DFT results

According to DFT-r2SCAN, NbCo₄Zn₄ in I4/mmm has a calculated band gap Eg of 0.00 eV. According to r2SCAN+rVV10, a (211) slab of MgIn₂SnAs₄ in I4̄2m has a surface energy of 0.82 J m⁻². At the the RPA on the rivals' mixture (on r2SCAN's orbitals) level, BaMgO2 in P3121 shows a ΔE_RPA relative to the competing phase mixture of 67 meV/atom. According to r2SCAN+rVV10, RbInW₂O₈ in P2/c has a compression modulus of 87 GPa. According to DFT-PBEsol, Y₄Pt₂N in Fd3̄m has an enthalpy of formation of -1.22 eV/atom. According to DFT-r2SCAN, a (112̄0) slab of YPt₂Sn in P6₃/mmc has a surface energy of 1.34 J m⁻². At the DFT-r2SCAN level, LaRh₂Si₂ in I4/mmm shows a compression modulus of 131 GPa. According to DFT-HSE06, BeGaSiN₃ in P2₁ has an enthalpy of formation of -1.03 eV/atom. At the the study of a defect (r2SCAN+rVV10, against HSE06's band edges) level, an interstitial H atom (Hᵢ) in AsTe₂ in C2 shows a formation energy of the defect with the Fermi level at mid-gap, under growth conditions that favour it of 1.47 eV. According to r2SCAN+rVV10, a (112) slab of HfCoP in Pnma (spin-unpolarized) has a surface energy of 2.52 J m⁻². At the DFT-r2SCAN level, Rb₇LiPb₈O₁₂ in P1 shows a magnetic moment per atom of 0.00 μB/atom. According to DFT-r2SCAN, a (100) slab of beta-Ga₂O₃ has a surface energy of 0.68 J m⁻². At the r2SCAN+U level, NiWO₄ in P2/c shows a calculated smallest direct gap of 3.29 eV. Experiment gives NiWO4 (P2/c) a smallest direct gap of 3.0 eV (nanostructure, UV-Vis-NIR absorbance). At the r2SCAN+rVV10 level, Sr2BiI in C2/c shows an elastic shear modulus of 16 GPa and a Young modulus of 40 GPa. According to DFT-r2SCAN, ThAg35 in P-6m2 has a magnetic moment per atom of 0.00 μB/atom. According to DFT-r2SCAN, Dy₂Ru₂Sn in C2/c has a compression modulus of 110 GPa. According to DFT-HSE06, LiGeIrO₄ in P4₁22 has a V/N of 10.6 A^3/atom. At the r2SCAN (on a learned potential's structures, which DFT didn't relax again where its forces were small, with any size correction from that potential's own relaxations) level, norbergite-type Al₃BO₆ (ion: O, by: vacancy, directions: 1) shows an Em(V_O) along the lowest-barrier path of 1.90 eV. According to HSEsol, SrCa(O2)2 in P21/c has a calculated band gap Eg of 5.39 eV. At the DFT-r2SCAN level, Sc9Mg3B12F2 in P31m shows a magnetic moment per atom of 0.03 μB/atom. According to DFT-r2SCAN, Al2SiO5 in C2/m has a compression modulus of 178 GPa. As measured, Al2SiO5 (sillimanite, Pnma) has a bulk modulus of 164 GPa (with K' = 5.0). At the r2SCAN+rVV10 level, Bi₆Nb₅Se₁₆ in Cm shows an enthalpy of formation of -0.70 eV/atom. According to DFT-r2SCAN, Ra₂OsO₆ in P3̄m1 has a Wulff shape elongation of 1, a degree of flatness of the equilibrium particle shape of 1.51, a Wulff area fraction of the main facet family of 44 %, a surface energy weighted by Wulff facet area fractions of 0.51 J m⁻², a 5 nm particle formation energy of -1.993 eV/atom and an equilibrium crystal shape (ECS) sphericity Ψ of 0.89. According to HSE06, as a correction to r2SCAN+rVV10, a (101̄) slab of V₂W₂O₁₁ in P1̄ (remark: a learned potential puts a cut that couldn't be used 0.18 J/m² lower) has a HSE06 ionisation potential (IP) of 8.97 eV and a HSE06 electron affinity of 6.57 eV. At the r2SCAN+rVV10 level, LaAgOS in P4/nmm shows an elastic shear modulus of 41 GPa and a Young modulus of 105 GPa. According to r2SCAN+rVV10, HgSn7S8 in Pmc21 has an elastic shear modulus of 17 GPa and a Young modulus of 43 GPa. At the r2SCAN+U level, a neutral Mo-site vacancy (VMo) in Y₈WMo₇O₂₄ in P1 shows a vacancy-induced Δμ_tot of 0.00 μ_B. According to DFT-r2SCAN, InGaF₄ in Pnma has a V/N of 15.0 A^3/atom. At the HSE06 with spin-orbit coupling where it matters, over all directions level, 3R-CuScO₂ shows a CBM effective mass of 0.70 m0. According to r2SCAN+U+rVV10, NiSe₂O₇ in C2/c has a maximum local magnetic moment of 1.72 μ_B, a magnetisation μ0M of 0.00 T and a ferromagnetic stabilization energy relative to the lowest competing magnetic order of -1.9 meV per magnetic atom. According to DFT-r2SCAN, Bi₂O₃ in P4₂/nmc has a V/N of 17.1 A^3/atom. When Bi2O3 (P-421c) is measured, the volume is 16.91 Å³/atom (diffraction). According to r2SCAN+rVV10, the (001) surface of SrNb2Se4 in P21/m has a work function φ of 4.25 eV.